Calculations on SiSn (space group P63/mmc) with PBE yield a density of states within about 0.2 eV of the Fermi level of 0.501 states/eV per atom. With revPBE, we obtain for Zr3TaC4 (space group P-6m2, No. 187) (remark: doubtful) a density of states within about 0.2 eV of the Fermi level of 0.239 states/eV per atom. Calculations on Ge4Sn (space group C2/m) with PBE yield a density of states within about 0.2 eV of the Fermi level of 0.048 states/eV per atom. Calculations on WVN2 (space group Pmm2, No. 25) with PBE yield a density of states within about 0.2 eV of the Fermi level of 0.490 states/eV per atom and a mean Fermi velocity of 3.775 10⁵ m/s. Calculations on Pt2Co3Mn3 (space group P-4m2, No. 115) (+1% uniaxial deformation along [001]) with PBE yield a density of states within about 0.2 eV of the Fermi level of 1.465 states/eV per atom, a spin polarisation near the Fermi level of -8.03 %, a largest spin moment on one atom of 3.271 μB, an energy relative to the unstrained cell of 0.460 meV/atom and a uniaxial stress, positive in tension of 1.073 GPa. With PBE, we obtain for Ni2SnBi (space group P-6m2) a density of states within about 0.2 eV of the Fermi level of 0.543 states/eV per atom. Calculations on Cu2Ni2Ru (space group C2/m, No. 12) ((100) in-plane biaxial strain of +3%, no out-of-plane cell relaxation) with PBEsol yield a density of states within about 0.2 eV of the Fermi level of 1.094 states/eV per atom, a spin polarisation near the Fermi level of -23.16 %, a largest spin moment on one atom of 1.063 μB and a mean in-plane stress, positive in tension of 11.66 GPa. With PBEsol, we obtain for IrRu (space group P4/mmm, No. 123) a density of states within about 0.2 eV of the Fermi level of 0.884 states/eV per atom and a mean Fermi velocity of 6.942 10⁵ m/s. With PBE, we obtain for ordered Ta0.25Nb0.75P (space group P3m1, No. 156) (remark: doubtful) a density of states within about 0.2 eV of the Fermi level of 0.401 states/eV per atom. With PBEsol, we obtain for Sn3Se2 (space group P21/m, No. 11) a density of states within about 0.2 eV of the Fermi level of 0.235 states/eV per atom. With PBEsol, we obtain for HgZnF3 (space group R-3c, No. 167) a density of states within about 0.2 eV of the Fermi level of 0.468 states/eV per atom. With r2SCAN, we obtain for ZrCu2P2 (space group P-3m1, No. 164) (+1.2% uniaxial deformation along [0001]) a density of states within about 0.2 eV of the Fermi level of 0.125 states/eV per atom. Calculations on MoAs (space group P63/mmc, No. 194) with PBE yield a density of states within about 0.2 eV of the Fermi level of 0.505 states/eV per atom and a mean Fermi velocity of 5.191 10⁵ m/s. When MnCuAs (Pnma) is measured, the ordered moment is 4.3 μB (for Mn, give or take 0.2, at 6 K, by neutron diffraction, on a single crystal of Cu₀.₉₈Mn₀.₉₆As). Calculations on MnCuAs (space group Pmm2, No. 25) (-0.5% (001) biaxial strain) with PBEsol yield a density of states within about 0.2 eV of the Fermi level of 0.642 states/eV per atom, a spin polarisation near the Fermi level of 11.44 %, a largest spin moment on one atom of 3.179 μB, an energy relative to the unstrained cell of 0.508 meV/atom and a mean in-plane stress, positive in tension of -0.964 GPa. In the lab, unstrained Fe0.5Ni0.5 (alloy, Fm-3m) shows an ordered moment of 2.6 μB (for Fe, neutron diffraction and magnetometry). Calculations on FeNi (space group P4/nmm, No. 129) (+1% (110) biaxial strain) with vdW-DF yield a density of states within about 0.2 eV of the Fermi level of 0.879 states/eV per atom, a mean Fermi velocity of 3.113 10⁵ m/s, a spin polarisation near the Fermi level of -50.34 % and a largest spin moment on one atom of 2.584 μB. Calculations on Pt3CoFe3 (space group Cm, No. 8) with PBE yield a density of states within about 0.2 eV of the Fermi level of 0.924 states/eV per atom, a spin polarisation near the Fermi level of -50.21 % and a largest spin moment on one atom of 2.781 μB. Calculations on CSi7 (space group P3m1, No. 156) (external pressure of 6 GPa) with SCAN yield a density of states within about 0.2 eV of the Fermi level of 0.089 states/eV per atom. With PBE, we obtain for YPt2Sn2 (space group I4/mmm) a density of states within about 0.2 eV of the Fermi level of 0.520 states/eV per atom. Calculations on NiPtFe2 (space group P2/m, No. 10) with optB88-vdW yield a density of states within about 0.2 eV of the Fermi level of 0.903 states/eV per atom, a mean Fermi velocity of 3.079 10⁵ m/s, a spin polarisation near the Fermi level of -55.16 % and a largest spin moment on one atom of 2.765 μB. Calculations on Rh3Ru7 (space group P-6m2, No. 187) with r2SCAN yield a density of states within about 0.2 eV of the Fermi level of 0.977 states/eV per atom. In the lab, unstrained IrSr2O4 (tetragonal layered perovskite, I41/acd) shows an ordered moment of 0.208 μB (single crystal, for Ir, 4 K, single-crystal neutron diffraction). Calculations on IrSr2O4 (space group I4/mmm, No. 139) (same cell size and shape as Sr2HfO4) with LDA yield a density of states within about 0.2 eV of the Fermi level of 0.610 states/eV per atom and a largest spin moment on one atom of 0.000 μB. With PBEsol, we obtain for WSO6 (space group P4/mmm) a density of states within about 0.2 eV of the Fermi level of 0.452 states/eV per atom. With PBE, we obtain for TiAs (space group P63/mmc, No. 194) a density of states within about 0.2 eV of the Fermi level of 0.469 states/eV per atom. With SCAN, we obtain for HgPtSeTe (space group P4/mmm, No. 123) a density of states within about 0.2 eV of the Fermi level of 0.486 states/eV per atom and a mean Fermi velocity of 9.355 10⁵ m/s.